First-principles data

With DFT-r2SCAN, we obtain for V$_{6}$PdSn intermetallic (space group #200) a mean atomic volume of 14.8 Å3/atom. Calculations on Y$_{20}$Ge$_{12}$C (space group #10) with DFT-r2SCAN yield a mean atomic volume of 24.5 Å3/atom. Calculations on Y$_{2}$Pt$_{2}$Ga$_{3}$ intermetallic (space group #12) with DFT-r2SCAN yield a mean atomic volume of 19.0 Å3/atom. With DFT-r2SCAN, we obtain for Ba$_{3}$Pd$_{4}$Zn$_{2}$ intermetallic (space group #12) a mean atomic volume of 25.2 Å3/atom. With DFT-r2SCAN, we obtain for CoCuSb (cobalt copper antimonide) (space group #129) a mean atomic volume of 15.6 Å3/atom. Calculations on MgCu$_{4}$ intermetallic (space group #87) with DFT-r2SCAN yield a mean atomic volume of 12.6 Å3/atom. Calculations on YFeF5 (space group C2/c) with r2SCAN+U yield a mean atomic volume of 15.0 Å3/atom. Calculations on Ca$_{8}$IrSn$_{2}$ intermetallic (space group #12) with DFT-r2SCAN yield a mean atomic volume of 30.5 Å3/atom. Calculations on RbAlF$_{4}$ (rubidium aluminum fluoride) (space group #140) with DFT-r2SCAN yield a mean atomic volume of 14.2 Å3/atom. In experiments on RbAlF4 (P4/mbm), the volume is 13.74 Å³/atom (diffraction). Calculations on MgTi$_{4}$AlN$_{2}$ (magnesium titanium aluminum nitride) (space group #187) with DFT-r2SCAN yield a mean atomic volume of 13.8 Å3/atom. Calculations on CeNiB$_{4}$ (cerium nickel boride) (space group #139) with DFT-r2SCAN yield a mean atomic volume of 10.3 Å3/atom. Calculations on TiCrB$_{2}$ (titanium chromium boride) (space group #38) with DFT-r2SCAN yield a mean atomic volume of 9.2 Å3/atom. With DFT-r2SCAN, we obtain for Na3Pu3SnS8 (space group R-3m) a mean atomic volume of 24.8 Å3/atom. Calculations on CuMg30ZnO32 (space group P4/mmm) with DFT-r2SCAN yield a mean atomic volume of 9.3 Å3/atom. Calculations on VP$_{5}$O$_{15}$ (space group #11) with r2SCAN+rVV10 yield a mean atomic volume of 13.6 Å3/atom. With DFT-r2SCAN, we obtain for Y$_{6}$In$_{2}$C (yttrium indium carbide) (space group #225) a mean atomic volume of 26.2 Å3/atom. Calculations on C$_{12}$H$_{12}$Cl$_{4}$N$_{10}$Zn (space group #2) with r2SCAN+rVV10 yield a mean atomic volume of 11.9 Å3/atom. With DFT-r2SCAN, we obtain for Mg6Zn2Ga (space group Immm) a mean atomic volume of 19.8 Å3/atom. Calculations on TaPt2Cu (space group Pmmn) with DFT-r2SCAN yield a mean atomic volume of 14.8 Å3/atom. With DFT-r2SCAN, we obtain for NbCrSi$_{4}$ (niobium chromium silicide) (space group #12) a mean atomic volume of 13.2 Å3/atom. With r2SCAN+U+rVV10, we obtain for Cu$_{2}$SbBr$_{6}$ (space group #12) a mean atomic volume of 29.0 Å3/atom. With DFT-r2SCAN, we obtain for KAg$_{5}$S$_{3}$ (potassium silver sulfide) (space group #190) a mean atomic volume of 22.7 Å3/atom. Measurements on it find a volume of 22.18 Å³/atom (183 K, diffraction). With DFT-r2SCAN, we obtain for Ba3In2Ga4 (space group P3m1) a mean atomic volume of 31.5 Å3/atom. With DFT-r2SCAN, we obtain for La$_{2}$CuPtO$_{6}$ (lanthanum copper platinum oxide) (space group #11) a mean atomic volume of 12.6 Å3/atom.